DFT results

Calculations on Li1 Se2 Zr1 (No. 164) (uniaxial strain ∥ [0001]: -0.75%) with HSE06 (remark: without LO-TO splitting) yield a highest phonon wavenumber at q = 0 (without LO–TO splitting) of 332 1/cm.

Calculations on Ta2Ir (I4/mmm) (on the lattice of Zr2Ir) with r²SCAN (remark: without LO-TO splitting) yield a highest phonon wavenumber at q = 0 (without LO–TO splitting) of 130 1/cm.

Calculations on tetragonal YC2 (I4/mmm) (+2% biaxial strain in the (001) plane) with r²SCAN (remark: without LO-TO splitting) yield a highest phonon wavenumber at q = 0 (without LO–TO splitting) of 1685 1/cm.

Calculations on Co1 Ta2 (No. 140) with HSE06 (remark: without LO-TO splitting) yield a highest phonon wavenumber at q = 0 (without LO–TO splitting) of 329 1/cm.

Calculations on Pt3Au2Cu (P-3m1) (-0.5% uniaxial strain along [1-100]) with r²SCAN (remark: without LO-TO splitting) yield a highest phonon wavenumber at q = 0 (without LO–TO splitting) of 240 1/cm.

Calculations on Sc2 Te1 (No. 129) with r²SCAN (remark: doubtful: it relaxed to a cell whose proportions differ from the given one's by over 8%; without LO-TO splitting) yield a highest phonon wavenumber at q = 0 (without LO–TO splitting) of 221 1/cm.

Calculations on K2PoI6 (I4/m) with PET-MAD-S 1.6 (machine-learned potential) (remark: without LO-TO splitting) yield a highest phonon wavenumber at q = 0 (without LO–TO splitting) of 144 1/cm.

With PBEsol, we obtain for Cd3 S5 Se1 Zn3 (No. 156) (at the lattice parameters of Mg3Zn3S5Se) (remark: without LO-TO splitting) a highest phonon wavenumber at q = 0 (without LO–TO splitting) of 356 1/cm.

With rVV10, we obtain for S2 Se2 Sn1 W1 (No. 160) (remark: without LO-TO splitting) a highest phonon wavenumber at q = 0 (without LO–TO splitting) of 366 1/cm.

Calculations on Ag1 Ba1 La1 S3 (No. 63) (+3% strain along [001], no Poisson relaxation) with PBEsol (remark: without LO-TO splitting) yield a highest phonon wavenumber at q = 0 (without LO–TO splitting) of 262 1/cm.

Calculations on Ti1 V2 W1 (No. 225) (pressurized to 3 GPa) with PBEsol (remark: without LO-TO splitting) yield a highest phonon wavenumber at q = 0 (without LO–TO splitting) of 264 1/cm.

With r²SCAN, we obtain for Co3 Ge1 Ru1 Si3 (No. 146) (remark: without LO-TO splitting) a highest phonon wavenumber at q = 0 (without LO–TO splitting) of 416 1/cm.

Calculations on Al7 P4 Sb3 (No. 160) with PBEsol (remark: without LO-TO splitting) yield a highest phonon wavenumber at q = 0 (without LO–TO splitting) of 446 1/cm.

With HSE06, we obtain for In2Al2N3As (Pmm2) (remark: without LO-TO splitting) a highest phonon wavenumber at q = 0 (without LO–TO splitting) of 619 1/cm.

Calculations on F6 In1 Na1 Sn1 (No. 149) (-0.5% (0001) biaxial strain) with PBEsol (remark: without LO-TO splitting) yield a highest phonon wavenumber at q = 0 (without LO–TO splitting) of 519 1/cm.

With r²SCAN, we obtain for Hg3ZnSe4 (R3m) (+2% biaxial strain in the (11-20) plane, other dimensions held) (remark: without LO-TO splitting) a highest phonon wavenumber at q = 0 (without LO–TO splitting) of 202 1/cm.

With PET-OMAD-S (machine-learned potential), we obtain for ZrW2AlC2 (P63/mmc) (remark: without LO-TO splitting) a highest phonon wavenumber at q = 0 (without LO–TO splitting) of 654 1/cm.

Calculations on Ir1 Mo2 Rh1 (No. 47) with PET-MAD-S 1.6 (machine-learned potential) (remark: without LO-TO splitting) yield a highest phonon wavenumber at q = 0 (without LO–TO splitting) of 210 1/cm.

Calculations on FeAs2 (Pnnm) (at 8 GPa) with r²SCAN (remark: without LO-TO splitting) yield a highest phonon wavenumber at q = 0 (without LO–TO splitting) of 368 1/cm.

With HSE06, we obtain for CdSe (cadmium(II) selenide) (No. 136) (remark: without LO-TO splitting) a highest phonon wavenumber at q = 0 (without LO–TO splitting) of 190 1/cm.

Calculations on Sb1 Sr1 Zn1 (No. 12) with LDA (remark: without LO-TO splitting) yield a highest phonon wavenumber at q = 0 (without LO–TO splitting) of 207 1/cm.

Calculations on Ba1 Mg5 P4 (No. 164) with SG4 (remark: without LO-TO splitting) yield a highest phonon wavenumber at q = 0 (without LO–TO splitting) of 345 1/cm.

With SevenNet-l3i5 (machine-learned potential), we obtain for MnP-type NiSi (Pnma) (remark: without LO-TO splitting) a highest phonon wavenumber at q = 0 (without LO–TO splitting) of 357 1/cm. In experiments on NiSi (Pnma), the highest zone-centre phonon is 398 cm⁻¹ (film, Raman scattering at room temperature).

With PBEsol, we obtain for CaCl2 (calcium dichloride) (No. 136) (remark: without LO-TO splitting) a highest phonon wavenumber at q = 0 (without LO–TO splitting) of 248 1/cm.

With PBEsol, we obtain for Cs1 S3 Si1 (No. 2) (uniaxial strain ∥ [100]: +1.5%) (remark: without LO-TO splitting) a highest phonon wavenumber at q = 0 (without LO–TO splitting) of 546 1/cm.

Calculations on rhombohedral nickel(III) fluoride (No. 167) with PBEsol (remark: without LO-TO splitting) yield a highest phonon wavenumber at q = 0 (without LO–TO splitting) of 560 1/cm.

With r²SCAN, we obtain for As3 Ga4 In2 Sb3 (No. 156) (remark: without LO-TO splitting) a highest phonon wavenumber at q = 0 (without LO–TO splitting) of 254 1/cm.

Calculations on Mg1 Se5 Zn4 (No. 166) with SevenNet-0 (machine-learned potential) (remark: without LO-TO splitting) yield a highest phonon wavenumber at q = 0 (without LO–TO splitting) of 263 1/cm.

Calculations on A15 Mo3Sn (No. 223) (-0.8% (110) biaxial strain) with PBEsol (remark: without LO-TO splitting) yield a highest phonon wavenumber at q = 0 (without LO–TO splitting) of 253 1/cm.

Calculations on AgPd5Al4 (P4/mmm) with PET-OMat-S (machine-learned potential) (remark: without LO-TO splitting) yield a highest phonon wavenumber at q = 0 (without LO–TO splitting) of 301 1/cm.

With PBEsol, we obtain for KSrCO3F (P-6m2) (-2% biaxial strain in the (0001) plane) (remark: without LO-TO splitting) a highest phonon wavenumber at q = 0 (without LO–TO splitting) of 1443 1/cm.

Calculations on zinc-blende AlAs (F-43m) (-3% uniaxial strain along [110]) with r²SCAN (remark: without LO-TO splitting) yield a highest phonon wavenumber at q = 0 (without LO–TO splitting) of 366 1/cm. Experimentally, unstrained AlAs (zinc blende, F-43m) has a highest zone-centre phonon of 363 cm⁻¹ (Raman).